Calculated properties

| formula | symmetry | case | experimental value | theory | remark | result |
|---|---|---|---|---|---|---|
| ordered In0.5Ga0.5AlO3 | R3, rhombohedral | +1.5% equibiaxial strain in (0001) | - | PBEsol | - | average volume per atom 10.0 Å^3/atom |
| InTe | C2/m, monoclinic | - | InTe (Fm-3m): volume 29.22 Å³/atom (diffraction) | PET-MAD-S 1.6+D3(BJ) (machine-learned potential) | doubtful: it relaxed to a cell whose proportions differ from the given one's by over 8% | average volume per atom 32.4 Å^3/atom |
| TiSnS2Se2 | P3m1, trigonal | - | - | LDA | doubtful: it includes the strain energy of another functional's geometry | E_f -0.82 eV/atom |
| V2O5 | - | sheet, -0.75% biaxial strain in its plane | - | PBEsol+U | - | theoretical Eg^dir 2.247 eV |
| Pb2ZrNbO6 | R3m, rhombohedral | - | - | PBEsol | - | average volume per atom 13.8 Å^3/atom |
| WN | I4/mmm, tetragonal | - | WN (P-6m2): volume 10.23 Å³/atom (diffraction) | PET-OMAD-S (machine-learned potential) | - | average volume per atom 11.5 Å^3/atom |
| Zn2AsBr | R3m, rhombohedral | - | - | optB88-vdW | - | bulk elastic modulus 37 GPa |
| MnP | P63/mmc, hexagonal | - | MnP (Pnma): formation enthalpy -27 kcal/mol (298 K) | PBE | - | E_f -0.47 eV/atom |
| alpha-Si3N4 | - | -0.5% equibiaxial strain in (0001) | - | GFN1-xTB (tight binding) | - | total energy per atom referenced to zero strain 0.635 meV atom⁻¹; ⟨σ∥⟩ (tension positive) -1.741 GPa |
| KLaGeO4 | P4/nmm | - | - | r²SCAN | - | crystal density 5.468 g/cm³; mean nearest-neighbor separation 2.111 Å; cell length a 3.668 Å; unit-cell edge length c 14.21 Å; mean Ge-site bond distance (CN = 5) 1.879 Å |
| Mo2Se3Te | P3m1 | +0.5% biaxial strain in the (0001) plane | - | r²SCAN | - | me* 0.55 m_e |
| Ba2BiNbO6 | Fm-3m, cubic | - | - | PBE | - | hole effective mass (harmonic mean over directions) 0.353 m_e; modulus of rigidity (Hill average) 52.79 GPa; Hill-averaged Young's modulus 138.7 GPa; elastic stiffness coefficient c11 240.7 GPa; elastic stiffness coefficient c12 66.07 GPa |
| PdPtPI | P3m1, trigonal | - | - | PBE | - | density of states within about 0.2 eV of the Fermi energy 0.832 states/eV per atom |
| Si3P4 | I-43d, cubic | - | - | revPBE+D3(BJ) | doubtful: it includes the strain energy of another functional's geometry | E_f 0.04 eV/atom |
| ordered SnSSe0.5Te0.5 | - | two-dimensional crystal | - | PBE | - | mean nearest-neighbor separation 2.694 Å; out-of-plane distance between the outermost atoms 3.337 Å; cell length a 3.818 Å; lattice constant b 6.681 Å; mean Sn-site bond distance (CN = 6) 2.731 Å |
| Ge2SbScTe5 | P3m1, trigonal | - | - | LDA | - | average volume per atom 27.8 Å^3/atom |
| Nd2Mn3Al9 | Cmcm | - | - | PBE | - | average volume per atom 17.6 Å^3/atom |
| Ru2FeSn | Fm-3m, cubic | biaxially strained by +2.4% in the (001) plane, cell otherwise fixed | unstrained Ru2FeSn (Heusler, Fm-3m): saturation moment per atom 0.825 μB (77 K, in a field of 7 kOe) | LDA | - | total magnetic moment per atom 0.99 μB per atom |
| Fe5CoNi2B8 | Pm | -2% uniaxial strain along [100] | - | PBEsol | - | theoretical energy band gap 0.00 eV |
| Pb2CoZnS4 | P4/mmm, tetragonal | - | - | optB86b-vdW | - | total magnetic moment per atom 0.20 μB per atom |
| lanarkite-type Pb2MoO5 | - | ε_[100] = +1%, uniaxial | - | PBEsol | - | total energy per atom referenced to zero strain 0.185 meV atom⁻¹; uniaxial tensile stress (negative in compression) 0.540 GPa |
| Zr2CuSe4 | Fd-3m, cubic | - | - | PBE | - | theoretical energy band gap 0.00 eV |
| CaCdHg6S8 | P-42m | at 8 GPa | - | PBEsol | - | hole effective mass (harmonic mean over directions) 0.244 m_e |
| BaPbZrHfO6 | I-4 | - | - | MACE-MPA-0+D3(BJ) (machine-learned potential) | without LO-TO splitting | highest optical phonon frequency at Γ 768 cm-1 |
| ordered SnS0.5Se1.5 | P3m1, trigonal | external pressure of 4.5 GPa | - | HSE06 | - | theoretical Eg^dir 1.316 eV |
| Mn3Se2 | P4mm | - | - | WC | doubtful | average volume per atom 16.0 Å^3/atom |
| ordered KLi4Ta0.5Nb0.5O5 | P1, triclinic | biaxially strained by +1.6% in the (010) plane, cell otherwise fixed | - | LDA | doubtful | hole effective mass (harmonic mean over directions) 2.224 m_e |
| SbGaN2 | P-4m2, tetragonal | - | - | PET-OMat-S (machine-learned potential) | doubtful: the cell is unstable against strain in DFT | elastic stiffness coefficient c11 124.4 GPa; elastic stiffness coefficient c12 59.09 GPa; elastic stiffness coefficient c13 98.20 GPa; elastic stiffness coefficient c33 207.6 GPa; elastic stiffness coefficient c44 -209.5 GPa |
| Mn11NiO16 | P2, monoclinic | - | - | PBE+U | - | E_f -1.98 eV/atom |
| GaAl5P6 | Pm, monoclinic | - | - | r²SCAN | doubtful: it includes the strain energy of another functional's geometry | E_f -0.71 eV/atom |
| ScMn5Sn2C2 | I4/mmm, tetragonal | - | - | PBE | - | cell length a 5.760 Å; unit-cell edge length c 8.576 Å; crystal density 6.783 g/cm³; mean nearest-neighbor separation 2.228 Å; d_min(Mn–first shell) 2.039 Å; maximum first-shell bond length around manganese 2.050 Å |
| TiS2 | P-3m1, trigonal | uniaxially strained by +2.4% along [1-100], zero transverse strain | - | LDA | - | lowest optical-branch frequency at the BZ center (negative for an imaginary mode) 183.6 cm-1 |